Computed values

crystal, symmetry, system, theory, remark, total magnetic moment per atom [μ_B/atom], experiment
tetragonal Ag-Rh-Cu compound Ag2RhCu, P4mm, -, r2SCAN+SOC, -, 0.17, -
rhombohedral iron gold fluoride FeAuF6, R-3, +1.6% isotropic strain within the (10-10) plane, PBEsol, -, 0.38, -
monoclinic Ni-Pt compound NiPt4, C2/m, -, optB86b-vdW, -, 0.27, -
orthorhombic Mn-Ni compound MnNi5, Cmmm, lattice fixed to that of TaNi5, HSE06, -, 1.33, -
orthorhombic Co-Ga-Al-Sn compound Co4GaAl2Sn, Pmmm, -, LDA+SOC, -, 0.16, -
full-Heusler TiCo2Ge, -, +1% isotropic strain within the (110) plane, PBEsol, -, 0.50, "unstrained TiCo2Ge (L2_1 Heusler, Fm-3m): saturation moment per atom 0.485 μB (5 K, SQUID magnetometry)"
tetragonal Mn3Ge, I4/mmm, -, WC, not the ground state, 1.19, "saturation moment per atom 0.23 μB (D0_22, 298 K, composition Mn3.4Ge)"
orthorhombic manganese iron boride MnFeB2, Amm2, -, r2SCAN, -, 1.11, "MnFeB2 (alloy, Pnma): saturation moment per atom 0.6816 μB (magnetometry)"
cubic Ti-Pd-Ag compound Ti2PdAg, Fm-3m, lattice fixed to that of Sc2PdAg, HSE06, -, 0.81, -
Ti2PdCu, P4/mmm, on the lattice of Sc2PdCu, PBEsol+SOC, -, 0.33, -
CrCuTe4, P2/m, -, LDA, -, 0.43, -
rhombohedral palladium nickel fluoride PdNiF6, R-3, shear strain of +2.25% between the [0001] and [11-20] directions, HSE06, -, 0.25, "unstrained PdNiF6 (LiSbF6 type, R-3): saturation moment per atom 0.177 μB (4.2 K, magnetization vs 1/H)"